Compound	Symmetry	System	observed	Functional	Result
KS4	C2	-	-	r²SCAN+rVV10, harmonic	lowest Γ-point optical phonon frequency (r2SCAN, negative if imaginary) 20 cm-1; max. phonon frequency at q = 0 (r2SCAN, without NAC) 505 cm-1; lowest r2SCAN vibrational frequency among modes that double the unit cell (negative for an imaginary mode) -11 cm-1; maximum phonon frequency (r2SCAN) 506 cm-1
Ba5F36GeK6Li5RbZn6	Cm, #8	-	-	r²SCAN, harmonic	lowest Γ-point optical phonon frequency (r2SCAN, negative if imaginary) 27 cm-1; max. phonon frequency at q = 0 (r2SCAN, without NAC) 516 cm-1; lowest r2SCAN vibrational frequency among modes that double the unit cell (negative for an imaginary mode) 20 cm-1; largest imaginary phonon frequency (r2SCAN, given as negative, 0 if none) 0 cm-1; maximum phonon frequency (r2SCAN) 519 cm-1; average phonon frequency ⟨ω⟩ calculated with r2SCAN 216 cm-1
Cd2TeSe	I-42d	-	-	r²SCAN, harmonic	lowest Γ-point optical phonon frequency (r2SCAN, negative if imaginary) 39 cm-1; max. phonon frequency at q = 0 (r2SCAN, without NAC) 178 cm-1; lowest r2SCAN vibrational frequency among modes that double the unit cell (negative for an imaginary mode) 31 cm-1; largest imaginary phonon frequency (r2SCAN, given as negative, 0 if none) 0 cm-1; maximum phonon frequency (r2SCAN) 192 cm-1; average phonon frequency ⟨ω⟩ calculated with r2SCAN 110 cm-1
NaV2O5	C2/m	-	NaV2O5 (alpha' high-temperature orthorhombic, Pmmn): highest zone-centre phonon 970 cm⁻¹ (single crystal, 300 K, polarized Raman scattering)	harmonic phonons (r²SCAN, with PBEsol+U's Born charges)	lowest Γ-point optical phonon frequency (r2SCAN, negative if imaginary) -31 cm-1; max. phonon frequency at q = 0 (r2SCAN, without NAC) 1036 cm-1; lowest r2SCAN vibrational frequency among modes that double the unit cell (negative for an imaginary mode) -57 cm-1; largest imaginary phonon frequency (r2SCAN, given as negative, 0 if none) -57 cm-1; maximum phonon frequency (r2SCAN) 1055 cm-1
Hf2ReV3	P6_3/mmc, #194	-	-	r²SCAN, harmonic	lowest Γ-point optical phonon frequency (r2SCAN, negative if imaginary) 90 cm-1; max. phonon frequency at q = 0 (r2SCAN, without NAC) 318 cm-1; lowest r2SCAN vibrational frequency among modes that double the unit cell (negative for an imaginary mode) 45 cm-1; largest imaginary phonon frequency (r2SCAN, given as negative, 0 if none) 0 cm-1; maximum phonon frequency (r2SCAN) 318 cm-1; average phonon frequency ⟨ω⟩ calculated with r2SCAN 174 cm-1
Al5N4Zr8	P6_3/m, #176	-	-	r²SCAN, harmonic	lowest Γ-point optical phonon frequency (r2SCAN, negative if imaginary) 77 cm-1; max. phonon frequency at q = 0 (r2SCAN, without NAC) 542 cm-1; lowest r2SCAN vibrational frequency among modes that double the unit cell (negative for an imaginary mode) -42 cm-1; largest imaginary phonon frequency (r2SCAN, given as negative, 0 if none) -42 cm-1; maximum phonon frequency (r2SCAN) 542 cm-1
ClI18Pb8Tb18	P-3m1, #164	element: Cl	-	r²SCAN+rVV10, harmonic	lowest Γ-point optical phonon frequency (r2SCAN, negative if imaginary) 36 cm-1; max. phonon frequency at q = 0 (r2SCAN, without NAC) 149 cm-1; lowest r2SCAN vibrational frequency among modes that double the unit cell (negative for an imaginary mode) 11 cm-1; largest imaginary phonon frequency (r2SCAN, given as negative, 0 if none) 0 cm-1; maximum phonon frequency (r2SCAN) 150 cm-1; average phonon frequency ⟨ω⟩ calculated with r2SCAN 90 cm-1
BPd3	Cmcm, #63	-	-	r²SCAN, harmonic	lowest Γ-point optical phonon frequency (r2SCAN, negative if imaginary) -24 cm-1; max. phonon frequency at q = 0 (r2SCAN, without NAC) 626 cm-1; lowest r2SCAN vibrational frequency among modes that double the unit cell (negative for an imaginary mode) -20 cm-1; largest imaginary phonon frequency (r2SCAN, given as negative, 0 if none) -24 cm-1; maximum phonon frequency (r2SCAN) 627 cm-1
Ba2Nb2O7	Cmc2_1, #36	-	-	r²SCAN+rVV10, harmonic	lowest Γ-point optical phonon frequency (r2SCAN, negative if imaginary) 37 cm-1; max. phonon frequency at q = 0 (r2SCAN, without NAC) 870 cm-1; lowest r2SCAN vibrational frequency among modes that double the unit cell (negative for an imaginary mode) 22 cm-1; largest imaginary phonon frequency (r2SCAN, given as negative, 0 if none) 0 cm-1; maximum phonon frequency (r2SCAN) 876 cm-1; average phonon frequency ⟨ω⟩ calculated with r2SCAN 324 cm-1
Ca4SnS5	C2/m	-	-	r²SCAN, harmonic	lowest Γ-point optical phonon frequency (r2SCAN, negative if imaginary) 54 cm-1; max. phonon frequency at q = 0 (r2SCAN, without NAC) 274 cm-1; lowest r2SCAN vibrational frequency among modes that double the unit cell (negative for an imaginary mode) 34 cm-1; largest imaginary phonon frequency (r2SCAN, given as negative, 0 if none) 0 cm-1; maximum phonon frequency (r2SCAN) 331 cm-1; average phonon frequency ⟨ω⟩ calculated with r2SCAN 181 cm-1
CoNdSi	P4/nmm, #129	-	-	r²SCAN+rVV10, harmonic	lowest Γ-point optical phonon frequency (r2SCAN, negative if imaginary) 106 cm-1; max. phonon frequency at q = 0 (r2SCAN, without NAC) 390 cm-1; lowest r2SCAN vibrational frequency among modes that double the unit cell (negative for an imaginary mode) 40 cm-1; largest imaginary phonon frequency (r2SCAN, given as negative, 0 if none) 0 cm-1; maximum phonon frequency (r2SCAN) 413 cm-1; average phonon frequency ⟨ω⟩ calculated with r2SCAN 229 cm-1
NbPd2Pt	I4/mmm, #139	-	-	r²SCAN, harmonic	lowest Γ-point optical phonon frequency (r2SCAN, negative if imaginary) 120 cm-1; max. phonon frequency at q = 0 (r2SCAN, without NAC) 207 cm-1; lowest r2SCAN vibrational frequency among modes that double the unit cell (negative for an imaginary mode) 67 cm-1; largest imaginary phonon frequency (r2SCAN, given as negative, 0 if none) 0 cm-1; maximum phonon frequency (r2SCAN) 218 cm-1; average phonon frequency ⟨ω⟩ calculated with r2SCAN 142 cm-1
O7P2Si	P6_3/m, #176	-	O7P2Si (cubic, Pa-3): highest zone-centre phonon 1234 cm⁻¹ (polycrystal, Ag mode, Raman spectroscopy)	r²SCAN, harmonic	lowest Γ-point optical phonon frequency (r2SCAN, negative if imaginary) 96 cm-1; max. phonon frequency at q = 0 (r2SCAN, without NAC) 1291 cm-1; lowest r2SCAN vibrational frequency among modes that double the unit cell (negative for an imaginary mode) 47 cm-1; largest imaginary phonon frequency (r2SCAN, given as negative, 0 if none) -37 cm-1; maximum phonon frequency (r2SCAN) 1296 cm-1
B37N35	Pm	-	-	r²SCAN+rVV10, harmonic	lowest Γ-point optical phonon frequency (r2SCAN, negative if imaginary) 93 cm-1; max. phonon frequency at q = 0 (r2SCAN, without NAC) 1507 cm-1; lowest r2SCAN vibrational frequency among modes that double the unit cell (negative for an imaginary mode) 40 cm-1; largest imaginary phonon frequency (r2SCAN, given as negative, 0 if none) 0 cm-1; maximum phonon frequency (r2SCAN) 1601 cm-1; average phonon frequency ⟨ω⟩ calculated with r2SCAN 831 cm-1
B4C4Mo2Ti3	R-3m, #166	-	-	r²SCAN, harmonic	lowest Γ-point optical phonon frequency (r2SCAN, negative if imaginary) 50 cm-1; max. phonon frequency at q = 0 (r2SCAN, without NAC) 837 cm-1; lowest r2SCAN vibrational frequency among modes that double the unit cell (negative for an imaginary mode) -30 cm-1; largest imaginary phonon frequency (r2SCAN, given as negative, 0 if none) -30 cm-1; maximum phonon frequency (r2SCAN) 842 cm-1
double perovskite Ba2NbO6Sc	Fm-3m, #225	-	-	r²SCAN, harmonic	lowest Γ-point optical phonon frequency (r2SCAN, negative if imaginary) 109 cm-1; max. phonon frequency at q = 0 (r2SCAN, without NAC) 794 cm-1; lowest r2SCAN vibrational frequency among modes that double the unit cell (negative for an imaginary mode) 89 cm-1; largest imaginary phonon frequency (r2SCAN, given as negative, 0 if none) 0 cm-1; maximum phonon frequency (r2SCAN) 794 cm-1; average phonon frequency ⟨ω⟩ calculated with r2SCAN 300 cm-1